{"compound": "WC", "space_group": "R3m", "system": "-3.6% (0001) biaxial strain", "method": "vdW-DF-C09", "V/N [Å^3/atom]": 9.9, "lab value": "unstrained WC (P-6m2): volume 10.38 Å³/atom (300 K, diffraction)"}
{"compound": "ZrGeO4", "space_group": "P-4m2", "method": "rigid-ion Morse (force field)", "V/N [Å^3/atom]": 10.9, "lab value": "ZrGeO4 (I41/a): volume 10.41 Å³/atom (diffraction)"}
{"compound": "BaZrO2Cl2", "space_group": "P4mm", "system": "at 8 GPa", "method": "PET-OMat-S (machine-learned potential)", "V/N [Å^3/atom]": 17.1}
{"compound": "TiNb3O8", "space_group": "Immm", "system": "at 16 GPa", "method": "revPBE", "V/N [Å^3/atom]": 11.1}
{"compound": "Mg4Ni3", "space_group": "C2/m", "system": "-3% (001) biaxial strain", "method": "MACE-MPA-0 (machine-learned potential)", "V/N [Å^3/atom]": 16.1}
{"compound": "MnGa2SiO6", "space_group": "P-6m2", "method": "DFT (PBEsol)", "V/N [Å^3/atom]": 10.5}
{"compound": "NaHg2", "space_group": "Fd-3m", "method": "SevenNet-0 (machine-learned potential)", "V/N [Å^3/atom]": 27.4, "lab value": "NaHg2 (P6/mmm): volume 23.58 Å³/atom (diffraction)"}
{"compound": "Pb2Si3C3Sn2", "space_group": "R3m", "method": "DFT-LDA", "V/N [Å^3/atom]": 18.3}